## In2IrLi in Fm-3m
r2SCAN results
cell volume per atom: 17 Å3/atom
measured: volume = 16.88 Å³/atom (diffraction)

## Sn3TiS2Se6 in P3m1, under an applied pressure of 1.5 GPa
PBE+D3(BJ) results
relative volume change: -4.022 %

## FeSe, 2D slab, in-plane εxx = εyy = +0.5%
MACE-MPA-0 (machine-learned potential) results
lowest optical phonon frequency at Γ (imaginary shown as negative): 104.3 1/cm

## Ga2PAs in Cmm2, -2% uniaxial strain along [100]
HSE06@PBE results
calculated Eg^dir: 1.926 eV
measured: GaP0.5As0.5 (alloy, F-43m): smallest direct gap = 2.04 eV (polycrystal, 1e+17 carriers per cm³, 300 K, electroreflectance)